DFT results

formula	symmetry	system	method	remark	conduction band minimum below the vacuum level [eV]	measured
delafossite CuGaO2	R-3m	(11-20) surface, 4.5 Å film	B3LYP+D3(BJ)	-	3.34	-
wurtzite GaP	P6₃mc	(10-10) surface, 10.1 Å thick	PBE0@PBE	-	3.19	GaP (cubic, F-43m): electron affinity 4 eV
BeF2	P6222	(10-11) surface, 10.0 Å film	DFT-PBEsol	-	2.72	-
HfZrO₄	I4₁/a	(110) surface, 3.6 Å thick	RPBE	-	2.14	-
CdZnSSe	P3m1	(11-20) surface, 8.2 Å film	HSE06@PBE	-	3.89	-
AgCuIn₂S₄	I-4	(100) surface, 11.2 Å thick	DFT-r2SCAN	-	4.02	-
Ga₂SeS	R3m	two-dimensional crystal, 2-layer	PBE+D3(BJ)	doubtful	4.27	-
orthorhombic SnSe	Pnma	two-dimensional crystal, 2-layer	HSE06@PBE	doubtful: the step to a band edge, which was taken from another method's bands, may not hold here	3.39	SnSe (orthorhombic (GeS-type, Pnma)): electron affinity 4.03 eV ((100) face, photoemission plus optical absorption)
3R-LaCuO₂	-	(11-20) surface, 5.7 Å thick	DFT-PBEsol	-	1.57	-
Na₄SnS₄	P-42₁c	(001) surface, 3.5 Å thick	WC	-	3.25	-
Ga₃Te₂Se	C2/m	two-dimensional crystal, 1 monolayer	DFT (LDA)	-	3.79	-
rock-salt SnTe	-	(001) surface, 12.6 Å thick	DFT-r2SCAN	doubtful: the k-points may have missed a band edge, or a crossing of bands	3.46	SnTe (cubic, Fm-3m): electron affinity 4.5 eV (298 K)